Calculated properties

LiZnAsO4 (R3); r²SCAN; bulk modulus: 79 GPa
Nb3Fe3Al2 (R-3m); r²SCAN; bulk modulus: 162 GPa
SnTe (Pnma); r²SCAN+rVV10; bulk modulus: 26 GPa [measured: SnTe (cubic, Fm-3m): bulk modulus 44.7 GPa (single crystal, 150 K, from single-crystal elastic constants)]
Li2Ni23O24 (R-3m); r²SCAN+U; bulk modulus: 200 GPa
MgRe2N4 (Pnnm); r²SCAN+rVV10; bulk modulus: 220 GPa
Au2Zr5N4 (R-3m); r²SCAN; bulk modulus: 197 GPa
BaThP2 (R-3m); r²SCAN; bulk modulus: 67 GPa
ScBO (R-3m); r²SCAN+rVV10; bulk modulus: 156 GPa
WC-type NbN (P-6m2); r²SCAN; bulk modulus: 332 GPa [measured: NbN (hexagonal epsilon-NbN, P63/mmc): bulk modulus 373.3 GPa (ceramic, 300 K, ultrasonic interferometry)]
Mg10Cd4SnTe16 (Imm2); r²SCAN+rVV10; bulk modulus: 35 GPa
Zr2Bi2N (P-3m1); r²SCAN; bulk modulus: 39 GPa
Sr10Sb2Te7 (R-3m); r²SCAN+rVV10; bulk modulus: 33 GPa